Computed values

DD-RSH-CAM with spin-orbit coupling run on Nb₂Tl₄S₁₁ (P-1, triclinic), on the r2SCAN+rVV10 structure finished: computed direct gap Eg^dir = 2.13 eV
r²SCAN run on LiCrGe2O6 (P21/c) finished: isotropic shear modulus = 63.7 GPa, orientation-averaged Young's modulus = 160 GPa, orientation-averaged Poisson's ratio = 0.252, elastic stiffness c11 = 205 GPa, elastic stiffness c12 = 84.8 GPa, elastic stiffness c13 = 66.0 GPa
LDA run on IrEuGe₃ (I4mm, tetragonal) finished: incompressibility = 112 GPa; vs experimental value: bulk modulus = 100 GPa (powder, 295 K, synchrotron XRD to 38 GPa in neon)
AM05 run on wurtzite BeO (P63mc) finished: elastic stiffness c33 = 469 GPa, elastic stiffness c44 = 136 GPa, elastic stiffness c66 = 156 GPa; vs experimental value: C33 = 494 GPa (bromellite, 298 K), C44 = 147.7 GPa (wurtzite, single crystal, 298 K, adiabatic), C66 = 152 GPa (single crystal)
CAM-B3LYP run on EuKPSe₄ (P2₁/m, monoclinic), on the r2SCAN+rVV10 structure finished: computed direct gap Eg^dir = 4.68 eV; vs experimental value: optical gap = 1.88 eV (at an unstated temperature)
BEEF-vdW, with its ensemble's spread run on L12 Au₃Pd finished: ΔHf = -0.08 eV/atom; vs experimental value: Au3Pd (alloy, Fm-3m): formation enthalpy = -32 kJ/mol (298 K, direct reaction calorimetry)
HSE run on BiO₄I (Pca2₁, orthorhombic), on the r2SCAN+rVV10 structure finished: computed direct gap Eg^dir = 3.81 eV
vdW-DF2 run on AgYbGe (P-62m, hexagonal) finished: average volume per atom = 23.6 Å³/atom; vs experimental value: volume = 19.81 Å³/atom (diffraction)